r2SCAN run on In3CrF6 (R-3) finished: volume = 16 Å³/atom
r2SCAN run on hexagonal Zr9Re4P (P6_3/mmc) finished: volume = 20 Å³/atom
r2SCAN+U run on triclinic Ag11V6O26 (P-1) finished: volume = 14 Å³/atom
r2SCAN run on orthorhombic Sc2Au3Ga5 (Ibam) finished: volume = 18 Å³/atom
r2SCAN run on orthorhombic Nd11Rh4Cd9 (Cmmm) finished: volume = 26 Å³/atom
HSE06+D3 run on rhombohedral Y2GeI2 (R-3m) finished: volume = 31 Å³/atom
r2SCAN run on orthorhombic CuHg2Se3 (Imm2) finished: volume = 26 Å³/atom
r2SCAN+U run on Y2Mn2O7 (Fd-3m) finished: volume = 11 Å³/atom [experiment: volume 11.06 Å³/atom (298 K, diffraction)]
r2SCANh run on titanite-type CaGe2O5 (C2/c) finished: volume = 11 Å³/atom [experiment: CaGe2O5 (P1): volume 11.28 Å³/atom (diffraction)]
r2SCAN+rVV10 run on rhombohedral Ho2AlS (R-3m) finished: volume = 23 Å³/atom
r2SCAN+rVV10 run on rhombohedral InSiSe3 (R-3) finished: volume = 25 Å³/atom
r2SCANh run on monoclinic trisodium antimonate (P2/c) finished: volume = 12 Å³/atom [experiment: volume 12.21 Å³/atom (diffraction)]